SnO2 [Fd-3m]
functional: CHGNet 0.3.0+D3(BJ) (machine-learned potential)
volume: 29.5 Å³ per atom
measured: SnO2 (P42/mnm): volume 11.92 Å³/atom (diffraction)

tetragonal BaTiO3 [P4mm]
functional: rigid-ion Morse (force field)
remark: doubtful
volume: 12.8 Å³ per atom
measured: volume 12.81 Å³/atom (298 K, diffraction)

K4SnS4 [P-43m], biaxially strained by +1.5% in the (001) plane
functional: WC
electron effective mass: 0.41 electron masses

Cs2Pb2Br3I3 [Pmmm]
functional: SevenNet-0 (machine-learned potential)
formation energy: -1.28 eV per atom

SrPbZr2O6 [Pmm2], -2.4% uniaxial strain parallel to [010]
functional: DFT-PBE
volume: 14.7 Å³ per atom

Sn3Si5 [P3m1]
functional: GFN1-xTB (tight binding)
volume: 25.5 Å³ per atom

Bi2Se3, sheet
functional: DFT-r2SCAN
remark: doubtful: it includes the strain energy of another functional's geometry
formation energy: -0.41 eV per atom

Ba2ZrTiO6 [P4/mmm]
functional: DFT-r2SCAN
volume: 13.8 Å³ per atom

CdMnSSe [Cm]
functional: DFT (LDA)
computed band gap: 0.76 eV

Cd4S2SeTe [R3m], biaxially strained by -2% in the (0001) plane
functional: PET-OMat-S (machine-learned potential)
energy relative to the unstrained cell: 5.968 meV/atom
mean in-plane stress, positive in tension: -1.623 GPa

MgYLuGe2 [Cmmm]
functional: DFT-PBE
remark: doubtful: it includes the strain energy of another functional's geometry
formation energy: -0.71 eV per atom

Sn7GeO8 [Cm]
functional: rev-vdW-DF2
lattice constant a: 5.089 Å
lattice constant b: 4.612 Å
lattice constant c: 23.96 Å
density: 6.092 g/cm³
mean distance to the nearest neighbour: 2.122 Å
β of the conventional cell: 90.76 °

CdBr2, sheet, isotropic in-plane strain of -0.75%
functional: DFT-r2SCAN
ionization energy: 7.59 eV

Ni2SiO4 spinel, under biaxial strain of +2.4% in the (111) plane, other dimensions fixed
functional: DFT-PBEsol
mean distance to the nearest neighbour: 1.795 Å
shortest distance from Si to its first shell of neighbours: 1.682 Å
longest distance from Si to its first shell of neighbours: 1.684 Å

FeSi-type RuSi [P213], -1.5% biaxial strain in the (001) plane
functional: DFT-PBEsol
remark: doubtful: the gap is so narrow that the bands may be crossed or inverted
computed smallest direct gap: 0.299 eV
measured: unstrained RuSi (P213): band gap 0.26 eV (electrical transport)

Li3Fe3NbO8 [R-3m], +0.75% uniaxial strain parallel to [0001]
functional: PET-OMat-S (machine-learned potential)
volume: 10.7 Å³ per atom